r2SCAN meta-GGA predicts that ordered CaMg₂Te₀.₅S₂.₅ [C2/m] has a static dielectric constant κ of 17.3.
r2SCAN meta-GGA gives Ti₄NbCo₅ [P4/mmm] (at 3 GPa) a density of states within about 0.2 eV of the Fermi energy of 0.579 states/eV per atom, a spin polarization P close to the Fermi level of 63.00 % and a largest local spin magnetic moment μ_spin of 1.538 μ_B.
revTPSS gives Y2RuNi3 [R-3m] an E_f of -0.34 eV atom⁻¹.
Tersoff (force field) predicts that GeSi₅ [P3m1] (-2.25% biaxial strain in the (0001) plane) has a V/N of 19.8 A^3/atom.
r2SCAN meta-GGA predicts that ordered In₀.₄Al₀.₆As [I-4m2] has a calculated density of 4.554 g cm⁻³, an average nearest-neighbour interatomic distance of 2.516 Å, a unit-cell edge length a of 4.130 Å, a lattice parameter c of 29.30 Å and a mean In-site bond distance (CN = 4) of 2.614 Å.
DFT (PBEsol) gives Ba2LaRuO6 [R-3] (-1% uniaxial strain along [0001]) (remark: not the ground state) a largest local spin magnetic moment μ_spin of 1.663 μ_B, an energy relative to the unstrained structure of 0.522 meV/atom and a uniaxial tensile stress (negative in compression) of -1.113 GPa. In experiments on unstrained Ba2LaRuO6 (P-1), the ordered moment is 1.96 μB (powder, for Ru, neutron diffraction).
r²SCAN+D3(BJ) predicts that WRe₂S₂Se₄ [Cm] (remark: without LO-TO splitting) has a highest-frequency Γ mode without LO–TO splitting of 420 cm-1.
AM05 predicts that alpha′-Ag₃In (-1% uniaxial strain along [111]) (remark: doubtful: the k-mesh, or the interpolation on it, may be too coarse) has a V/N of 17.7 A^3/atom. Measurements on unstrained Ag3In (Pm-3m) find a volume of 17.79 Å³/atom (diffraction).
DFT-LDA predicts that FeCo2Pb [Fm-3m] (on the lattice of FeCo2Ge) has a magnetic moment of 1.02 μB/atom.
r2SCAN meta-GGA gives Zr₃N₂ [R-3m] (at 4.5 GPa) a dilatation ΔV/V of -2.162 %.
HSE06 hybrid DFT predicts that HfNbAsP [P63mc] (remark: doubtful: it includes the strain energy of another functional's geometry) has an E_f of -1.08 eV atom⁻¹.
r2SCAN meta-GGA gives FeAgO4 [I-4] (remark: without LO-TO splitting) a highest-frequency Γ mode without LO–TO splitting of 801 cm-1.
PET-OMAD-S (machine-learned potential) gives In₃P₂As [Imm2] (remark: without LO-TO splitting) a highest-frequency Γ mode without LO–TO splitting of 324 cm-1.
r2SCAN meta-GGA gives B19 TiPd [Pmma] a density of states within about 0.2 eV of the Fermi energy of 1.041 states/eV per atom and a mean Fermi speed of 3.311 10⁵ m/s.
r2SCAN meta-GGA gives MgCr2O5 [Cmcm] a V/N of 12.4 A^3/atom.
SOGGA gives LaIrZn [P-6m2] (+0.8% uniaxial strain along [1-100]) a V/N of 21.0 A^3/atom.
SCAN predicts that NaTlS₂ [P-6m2] (remark: doubtful: it includes the strain energy of another functional's geometry) has an E_f of -0.55 eV atom⁻¹.
HSE06 hybrid DFT predicts that MgZr₂In [Fm-3m] has a calculated VBM–CBM gap of 0.00 eV.
PBEsol on HSE06 bands + SOC predicts that α-SnS [Pnma] (-1.5% biaxial strain in the (001) plane) has an electron mobility averaged over all directions at 300 K of 184.5 cm²/Vs, a directionally averaged electron mobility in the plane of the applied strain at T = 300 K of 181.4 cm²/Vs, a μ_n (300 K, normal to strain plane) of 190.8 cm²/Vs and an average hole mobility in the strained plane at 300 K of 21.69 cm²/Vs. When SnS (Pnma) is measured, the electron mobility is 92 cm²/(V s) (single crystal, 1.7e+18 carriers per cm³, 298 K, n-type, S-deficient SnS1-x (Sn:S about 1:0.96)) and the hole mobility is 90 cm²/(V s) (single crystal, 1e+18 carriers per cm³, 300 K, p-type).
rigid-ion Morse (force field) predicts that ordered Ba₀.₈₇₅Ca₀.₁₂₅O [P-6m2] has a G_Hill of 25.79 GPa, an isotropic Young's modulus in the Voigt–Reuss–Hill (VRH) scheme of 67.56 GPa, a highest zone-center phonon frequency of the computed cell of 489.0 cm-1, a VRH Poisson's ratio of 0.310, a longitudinal wave speed c_L in a polycrystal of 3.989 km/s and a polycrystalline shear wave velocity of 2.095 km/s.
r2SCAN meta-GGA gives CsKPF₆ [P3m1] (remark: doubtful: it relaxed to a cell whose proportions differ from the given one's by over 8%) a density of states within about 0.2 eV of the Fermi energy of 0.441 states/eV per atom.
PET-OMAD-S (machine-learned potential) predicts that Sr₂IrH₅ [I4mm] (+3.6% uniaxial strain along [001]) has a lowest zone-center optical phonon frequency (negative if imaginary) of 113.4 cm-1.
DFT (PBEsol) predicts that BaZnGa₃ [I-4m2] has an E_f of -0.43 eV atom⁻¹.
HSE06 hybrid DFT gives YAu₂Ga₂ [I4/mmm] a V/N of 19.8 A^3/atom.